Simulation summary

zinc oxide (space group R3m, no. 160) | rigid-ion Morse (force field) | volume: 11.6 Å³/atom; vs lab value: ZnO (P63mc): volume 11.80 Å³/atom (diffraction)
V2Ir3Al (space group P4/mmm) | LAK | volume: 13.9 Å³/atom
strontium stannate (space group R$\bar{3}$, no. 148) | optB88-vdW | volume: 15.0 Å³/atom; vs lab value: SrSnO3 (Pnma): volume 13.07 Å³/atom (diffraction)
Zn4SSe2Te (space group R3m) | HSE06 | volume: 19.4 Å³/atom
wurtzite SiGe (space group P63mc) | PET-OMat-S (machine-learned potential) | volume: 22.0 Å³/atom
YMgSiGe$_2$ (space group P3m1, no. 156) | MS-B86bl | volume: 21.7 Å³/atom
Pt$_2$TiS$_2$Se$_4$ (space group P3m1, no. 156) | HSE06+D3(BJ) | volume: 19.4 Å³/atom
CsPSSe$_2$ (space group Immm, no. 71), [100] axis strained uniaxially by +1.6% | r2SCAN | volume: 34.5 Å³/atom
InRu$_3$Sc$_4$ (space group P4/mmm, no. 123) | LDA | volume: 16.7 Å³/atom
AlGa$_2$N$_2$As (space group P3m1, no. 156) | HSE06 | volume: 14.4 Å³/atom
CuPt$_2$Co (space group P4/mmm, no. 123) | r2SCAN | volume: 13.4 Å³/atom
Cr2Mn3Al (space group P4/mmm), at 20 GPa | rSCAN | volume: 10.4 Å³/atom
ordered AgBSe$_{0.5}$Te$_{1.5}$ (space group C2, no. 5) | HSE06 | volume: 22.8 Å³/atom
ordered Y$_2$In$_{0.5}$Ga$_{1.5}$Se (space group Pm, no. 6) | PET-OMAD-S (machine-learned potential) | volume: 22.3 Å³/atom
TaRh2B4 (space group Immm), +0.75% uniaxial strain along [001] | SOGGA11 | volume: 9.7 Å³/atom
GaNiPtZr (space group P$\bar{6}$m2, no. 187) | PET-OMat-S (machine-learned potential) | volume: 16.2 Å³/atom
ordered Ge$_{0.5}$Si$_{1.5}$C$_3$ (space group Cm, no. 8), at 5 GPa | HSE06 | volume: 9.4 Å³/atom
germanium carbide (space group P4$_2$/mnm, no. 136) | PET-MAD-S 1.6 (machine-learned potential) | volume: 12.5 Å³/atom
zinc-blende HgSe (space group F-43m) | r2SCAN | volume: 29.7 Å³/atom; vs lab value: volume 28.07 Å³/atom (diffraction)
K2SeSO5 (space group #1) | PBEsol | volume: 18.6 Å³/atom
WTa$_2$N$_3$ (space group P$\bar{6}$2c, no. 190) | LDA | volume: 10.9 Å³/atom
chalcopyrite copper gallium diselenide (space group I$\bar{4}$2d, no. 122), (110) plane strained biaxially by +0.75% | HSEsol | volume: 21.7 Å³/atom; vs lab value: unstrained CuGaSe2 (I-42d): volume 21.76 Å³/atom (293 K, diffraction)
ordered In$_{0.8}$Ga$_{0.2}$Sb (space group I$\bar{4}$, no. 82) | PET-MAD-S 1.6 (machine-learned potential) | volume: 33.7 Å³/atom
Zn2STe (space group P-4m2), -1.6% uniaxial strain along [001] | LDA | volume: 22.6 Å³/atom